Calculated properties

DFT-LDA gives R-Nb2O5 (-1% uniaxial deformation along [010]) an energy relative to the unstrained cell of 1.035 meV/atom and a uniaxial stress, positive in tension of -2.229 GPa. HSEsol gives Sr2Pd3Ge [R-3m] (remark: without LO-TO splitting) a top optical phonon of 201 cm⁻¹. DFT (PBEsol) gives Ti2Sn [P63/mmc] (+3% biaxial strain parallel to (0001)) a volume of 18.6 Å³ per atom. In the lab, unstrained Ti2Sn (P63/mmc) shows a volume of 17.81 Å³/atom (diffraction). MACE-MPA-0 (machine-learned potential) gives BeCdZn2S4 [R3m] (+3% biaxial strain parallel to (0001)) a volume of 21.0 Å³ per atom. BEEF-vdW predicts that ordered In0.5Al0.25Ga0.25S [I-42m] has a hole mass (harmonic mean over directions) of 0.548 m_e. DFT (PBEsol) gives ordered Sn0.4Si0.2Ge0.4 [R3m] (remark: without LO-TO splitting) a top optical phonon of 356 cm⁻¹. DFT (PBEsol) gives MgLaAgIn [F-43m] an energy of formation of -0.37 eV per atom. HSE06 hybrid DFT gives Co2C [Pnnm] (-0.75% biaxial strain parallel to (001)) a density of states within about 0.2 eV of the Fermi level of 0.460 states/eV per atom, an energy relative to the unstrained cell of 1.517 meV/atom and a mean in-plane stress, positive in tension of -3.692 GPa. HSE06 hybrid DFT gives BaHgSbH [P4/nmm] an energy of formation of -0.57 eV per atom. RPA@r2SCAN predicts that IrRh3In4 [Im-3m] has an energy of mixing from RhIn and IrIn in the Pm-3m structure of 0.663 meV/atom. optB88-vdW predicts that Ti4N3 [Cmmm] has a volume of 10.8 Å³ per atom. WC gives Al2S2Te [I41md] an energy of formation of -0.87 eV per atom.